{"compound": "PdNi3(110)", "space_group": "Pmmm", "system": "4.1 Å slab", "method": "PBEsol", "mean nearest-neighbour (NN) spacing [Å]": 2.429, "slab thickness between the outermost nuclei [Å]": 2.246, "shortest nearest-neighbor distance [Å]": 2.391}
{"compound": "Co3Pd2(001)", "space_group": "C2/m", "system": "8.2 Å slab", "method": "MEAM (force field)", "surface energy σ [J m-2]": 2.2}
{"compound": "CoNiSi(110)", "space_group": "F-43m", "system": "3.8 Å slab", "method": "MACE-MPA-0 (machine-learned potential)", "surface energy σ [J m-2]": 1.4}
{"compound": "Cd6S5Se", "space_group": "Cm", "system": "In-for-Cd substitution (site 1 of 6), sublattice concentration 1/18", "method": "PBEsol", "substitution energy [eV]": 0.8}
{"compound": "MgZn3S2Se2(11-20)", "space_group": "P3m1", "system": "6.0 Å slab", "method": "r2SCAN+D3(BJ)-ATM", "remark": "doubtful: it includes the strain energy of another functional's geometry", "surface energy σ [J m-2]": 0.6}
{"compound": "Hf4N3", "space_group": "I4/mmm", "system": "P substituting for N (site 1 of 2), 6.67% P", "method": "LAK", "density of states within about 0.4 eV of the Fermi energy [states/eV per atom]": 0.400}
{"compound": "Si2N2O", "space_group": "Cmc21", "system": "F substituting for O, 1 in 6", "method": "SevenNet-0 (machine-learned potential)", "substitution energy [eV]": 1.7}
{"compound": "α-BeBr2", "method": "PBEsol+D3", "volume [A^3/atom]": 25, "measured": "volume 26.77 Å³/atom (diffraction)"}